Calculated properties

DFT (r2SCAN) predicts that BaYAg₂ (P4/mmm, No. 123) has an interband ε2 (0.5 eV) of 64, an interband ε2 (0.75 eV) of 30, an interband ε2 (1 eV) of 16, an interband ε2 (1.25 eV) of 9.2, an interband ε2 (1.5 eV) of 4.9 and an interband ε2 (2 eV) of 6.0.
DFT (r2SCAN) predicts that pentlandite-type Co₈RuS₈ has a mean Bader basin volume (Co) of 10.6 Å³, a mean Bader basin volume (Ru) of 14.2 Å³ and a mean Bader basin volume (S) of 17.3 Å³.
DFT (r2SCAN) predicts that Gd₂Cu(SO₄)₂(TeO₃)₂ (P1̄, No. 2) has a computed least direct gap of 1.72 eV and a computed band gap with spin-orbit coupling of 1.71 eV.
DFT (r2SCAN) gives KThP₃O₁₀ (P2₁2₁2₁, No. 19) a quadrupole coupling size (Th) of 1584 MHz and a highest NQR line (Th) of 421 MHz.
r2SCAN+rVV10 shifted to the HSE06 gap gives C₁₂H₂₁F₂NO₃S (P2₁, No. 4) a refractive index at long wavelengths of 1.58, an electronic permittivity of 2.51, a refractive index at 589 nm of 1.60, a birefringence at long wavelengths of 0.051, a birefringence at 589 nm of 0.057 and a Abbe number of 54.
hybrid DFT (HSE06) gives Rb3TlPa2Se6 (C2/m) a computed least direct gap of 2.17 eV.
r2SCAN+rVV10 shifted to the HSE06 gap predicts that C₁₀H₈CdClN₃O₂ (P1̄, No. 2) has a refractive index at long wavelengths of 1.79, an electronic permittivity of 3.21, a refractive index at 589 nm of 1.85, a birefringence at long wavelengths of 0.376, a birefringence at 589 nm of 0.445 and a Abbe number of 19.
DFT (r2SCAN) predicts that Pu₅Pb₃ (I4/mcm, No. 140) has a nearest neighbours (Pb–Pb) of 3.02 Å, a nearest neighbours (Pu–Pu) of 3.02 Å and a nearest neighbours (Pu–Pb) of 3.23 Å.
r2SCAN+rVV10 predicts that Rb₂TcBr₆ (Fm3̄m, No. 225) has a quadrupole coupling size (Tc) of 0.069 MHz, a highest NQR line (Tc) of 0.011 MHz, a field gradient Vzz (Br) of 31.3 ×10²¹ V/m², a field gradient's asymmetry (Br) of 0.01, a quadrupole coupling size (Br) of 233 MHz and a highest NQR line (Br) of 117 MHz.
DFT (r2SCAN) predicts that Mg4Cu2Ga5 (P2/m) has a resistivity times mean free path along worst axis of 15.1 ×10⁻¹⁶ Ω m².
hybrid DFT (HSE06) predicts that CaYbI₄ (C2/m, No. 12) has a computed least direct gap of 3.12 eV, a computed band gap with spin-orbit coupling of 2.50 eV and a computed least direct gap with spin-orbit coupling of 2.51 eV.
DFT (r2SCAN) gives KAu(SO₄)₂ (C2/c, No. 15) a quadrupole coupling size (S) of 10.1 MHz and a highest NQR line (S) of 5.31 MHz.
DFT (r2SCAN) gives Ti₅CN₄ (Immm, No. 71) a shear modulus of 207 GPa, a Young's modulus of 501 GPa, a Poisson ratio of 0.21, a density of 5.32 g/cm³, a hydrostatic bulk modulus of 290 GPa and a universal anisotropy index of 0.05. When Ti5CN4 (alloy, Fm-3m) is measured, the Young's modulus is 451 GPa (298 K, sound velocity) and the Poisson's ratio is 0.212 (298 K, sound velocity).
r2SCAN+rVV10 predicts that In₂Sn₂Bi₃ (Cmmm, No. 65) has a permittivity at 633 nm (ε1) of -32 and a permittivity at 633 nm (ε2) of 17.
DFT (r2SCAN) predicts that NbFe₃ (R3̄m, No. 166) has a resistivity times mean free path along worst axis of 22.9 ×10⁻¹⁶ Ω m² and a spin polarisation of current of 10 %.
DFT (r2SCAN) predicts that BaCu5As3 (Cmcm) has a formation energy of -0.36 eV per atom.
r2SCAN+rVV10 gives PbTe₂ (Pnnm, No. 58) a gap slope with pressure of -228 meV/GPa, a computed gap slope with log volume of 6.57 eV, a computed least direct gap slope with log volume of 1.37 eV and a hydrostatic bulk modulus of 28.7 GPa.
DFT (r2SCAN) gives SrMg2Au2 (I4/mmm) (remark: metallic, and in good metals electrons carry most of the heat) a bulk over shear modulus of 2.92, a longitudinal sound speed of 3.33 km/s, a transverse sound speed of 1.61 km/s, a mean sound speed of 1.81 km/s, a Debye temperature of 188 K and a minimum lattice thermal conductivity of 0.44 W/(m K).
r2SCAN+U+rVV10 predicts that Rb2LiNiCl6 (P-3m1) has a nearest neighbours (Ni–Cl) of 2.34 Å, a nearest neighbours (Li–Cl) of 2.48 Å and a nearest neighbours (Rb–Cl) of 3.40 Å.
DFT (r2SCAN) predicts that CaZnAl (Pnma, No. 62) has a colour CIELAB (L*) of 84, a colour CIELAB (a*) of -2, a colour CIELAB (b*) of 4 and a colour CIELAB (C*) of 4.
r2SCAN+rVV10 predicts that C26H27NO4 (P1) has an electrons per atom (filled shells, N 2p) of 3.4 and a band centre from the valence band top (filled shells, N 2p) of -3.87 eV.
DFT (r2SCAN) predicts that Ge(SO3)2 (P21/c) has an energy above hull of 32 meV/atom, a cohesive energy of 4.28 eV/atom and a density of 3.29 g/cm³.
DFT (r2SCAN) predicts that Ti₃ZnC₂ (P6₃/mmc, No. 194) has an interband ε2 (0.5 eV) of 58, an interband ε2 (0.75 eV) of 48, an interband ε2 (1 eV) of 32, an interband ε2 (1.25 eV) of 24, an interband ε2 (1.5 eV) of 17 and an interband ε2 (2 eV) of 12.
DFT (r2SCAN) predicts that IrSb₂ (Pnnm, No. 58) has a unscreened plasma energy of free electrons of 3.62 eV, a least unscreened plasma energy over polarisations of 2.91 eV, a lowest plasmon of 18.61 eV, a sunlight absorbed by an opaque piece of 57 %, a daylight through a 10 nm film of 32 % and a width of hyperbolic range of 0.13 eV.
DFT (r2SCAN) predicts that Nd7VO4Se8 (Pbam) has a formation energy of -2.62 eV per atom.
DFT (r2SCAN) predicts that PbTaSe2 (P-6m2) has a mean Bader basin volume (Pb) of 29.1 Å³, a mean Bader basin volume (Ta) of 14.5 Å³ and a mean Bader basin volume (Se) of 25.1 Å³.
DFT (r2SCAN) gives FeRh₂Al₈ (Immm, No. 71) a plasma frequency of 3.06 eV, a rms Fermi velocity of 5.53 ×10⁵ m/s, a resistivity times mean free path of 31.5 ×10⁻¹⁶ Ω m², a lowest plasma frequency of 2.42 eV, a highest plasma frequency of 4.02 eV and a resistivity times mean free path along best axis of 19.9 ×10⁻¹⁶ Ω m².
DFT (r2SCAN) gives PdPtCuIn (I4̄m2, No. 119) an electrons per atom (filled shells, In 5s) of 1.2, a band centre from the Fermi level (filled shells, In 5s) of -6.61 eV, an electrons per atom (filled shells, In 5p) of 2.2 and a band centre from the Fermi level (filled shells, In 5p) of -4.10 eV.
r2SCAN+U gives Fe₂B₂O₅ (P1, No. 1) a net magnetic moment of 0.00 μB per atom.
r2SCAN+rVV10 gives HAsTeO₅ (P2₁/c, No. 14) a mean Bader basin volume (H) of 1.3 Å³, a mean Bader basin volume (As) of 7.6 Å³, a mean Bader basin volume (Te) of 16.3 Å³ and a mean Bader basin volume (O) of 15.2 Å³.
DFT (r2SCAN) gives La₃Cu₂In₇ (Cmmm, No. 65) a permittivity at 633 nm (ε1) of -4.1 and a permittivity at 633 nm (ε2) of 19.
DFT (r2SCAN) gives Ca2Pd3GaGe4 (P-4m2) an electrons per atom (filled shells, Pd 4d) of 9.3, a band centre from the Fermi level (filled shells, Pd 4d) of -3.61 eV, an electrons per atom (filled shells, Ga 4s) of 1.1, a band centre from the Fermi level (filled shells, Ga 4s) of -7.03 eV, an electrons per atom (filled shells, Ga 4p) of 2.3 and a band centre from the Fermi level (filled shells, Ga 4p) of -4.24 eV.